DFT results

## ZnCuO2 (F-43m, No. 216)
LDA results
remark: doubtful: it includes the strain energy of another functional's geometry
energy difference ΔE with respect to the P-4m2 ordered configuration: -27.18 meV per atom

## NbW2S6, sheet, -2% biaxial strain in its plane
r2SCAN+rVV10 results
workfunction: 5.9 eV

## NiCoRuSi6 (P3m1, No. 156), +1.8% shear strain between [1-100] and [11-20]
GGA-PBE results
mean NN distance: 2.334 Å
min. Ru–1NN distance: 2.395 Å
longest Ru–neighbour distance in the first coordination sphere: 2.514 Å

## TaN (P6_3/mmc, No. 194)
r2SCAN+rVV10 results
electronic density of states near the Fermi level (within about 0.2 eV): 0.237 states/eV per atom
average electron speed at the Fermi level: 5.047 10⁵ m/s

## IrTe2 (Pa-3)
LDA results
electronic density of states near the Fermi level (within about 0.4 eV): 0.671 states/eV per atom

## NiZnS2 (C2/m)
GGA-PBEsol results
remark: doubtful
electronic density of states near the Fermi level (within about 0.2 eV): 0.166 states/eV per atom

## B4N3P (Cm, No. 8), +3.6% shear strain between [010] and [100]
GFN1-xTB (tight binding) results
remark: doubtful
electron band mass: 1.68 m0

## GeS (R3m, No. 160), +0.75% biaxial strain in the (0001) plane
GW (G₀W₀@PBE) results
remark: doubtful: the step to a band edge, which was taken from another method's bands, may not hold here
computed lowest direct band-gap energy E_dir: 0.236 eV
experiment: unstrained GeS (Pnma): smallest direct gap = 1.59 eV (single crystal, 295 K, photoreflectance)

## ordered Zn0.5Hg0.5Te (P4/mmm, No. 123)
PET-OMat-S (machine-learned potential) results
ΔEf: -0.1 eV per atom

## AlScY2O6 (P-6m2, No. 187)
GW (G₀W₀@PBEsol) results
computed energy gap: 5.5 eV

## Sc2YN3 (P-3m1, No. 164), -3% biaxial strain in the (0001) plane
GGA-PBEsol results
computed energy gap: 0.0 eV

## SnGe2Te3 (I4/mmm)
PET-MAD-S 1.6 (machine-learned potential) results
V/N: 29 Å³/atom

## LiAgSbNi3O8 (R3m)
PET-OMat-S (machine-learned potential) results
incompressibility: 113 GPa

## 3R-WS2 (R3m, No. 160)
PBE+D3(BJ) results
electron band mass: 0.53 m0

## Ta4Ag2O11 (R-3c, No. 167)
GGA-PBEsol results
V/N: 12 Å³/atom

## Al2Ag2Co (R-3m, No. 166), spins alternating (11-20) planes
LAK results
net spin moment: 0.0 μB/atom